Simulation summary

HfSr₂O₄ in I4/mmm (pressurized to 15 GPa) was studied in SOGGA, where its volume equals 13.6 Å³ per atom.
Within r2SCAN meta-GGA, Lu4AlSiNO8 in P21/c is found to have a shear modulus (Hill average) of 71.67 GPa, a Young's modulus (Hill average) of 186.5 GPa, a Poisson's ratio (Hill average) of 0.301, a longitudinal speed of sound in a polycrystal of 5.701 km/s and a transverse speed of sound in a polycrystal of 3.042 km/s.
Within HSE06+D3, C₂₀H₁₄S₂ in P2₁/c (pressurized to 3 GPa) is found to have a volume of 8.7 Å³ per atom. In experiments on C20H14S2 (P21/c) at ambient pressure, the volume is 10.11 Å³/atom (93 K, diffraction).
Hf3ZrS8 in R-3m (+3.6% uniaxial strain along [1-100], other dimensions held) was studied in HSE06+D3, where its mean distance to the nearest neighbour equals 2.540 Å, its shortest distance from S to its first shell of neighbours equals 2.537 Å and its longest distance from S to its first shell of neighbours equals 2.590 Å.
SnAg in P6₃/mmc was studied in r2SCAN meta-GGA, where its energy of formation equals 0.09 eV per atom.
CdCaPH in P6₃mc (+1% biaxial strain parallel to (0001)) was studied in r2SCAN-L, where its mean electron mass equals 0.51 electron masses.
AlB2-type CrB2 in P6/mmm (+1% biaxial strain in the (0001) plane) was studied in HSEsol, where its net moment equals 0.75 μB per atom.
Ag3PS4 in I-42m was studied in r2SCAN meta-GGA, where its volume equals 21.6 Å³ per atom. When Ag3PS4 (Pmn21) is measured, the volume is 21.32 Å³/atom (diffraction).
MoNbSi₂C₄ in P3m1 (P3m1 ordering, 20% unlike pairs) was studied in GGA-PBEsol, where its volume equals 11.8 Å³ per atom.
BiRuTi₆ in Pm3̄ (pressurized to 6 GPa) was studied in HSEsol+SOC, where its density of states within about 0.2 eV of the Fermi level equals 0.617 states/eV per atom.
Within TASK, CdCs₂AsH in P2₁/m is found to have a calculated band gap of 2.71 eV.
HfSi₃C₄ in Amm2 (chemically ordered, Amm2) was studied in GW (G₀W₀@r2SCAN), where its calculated band gap equals 1.66 eV.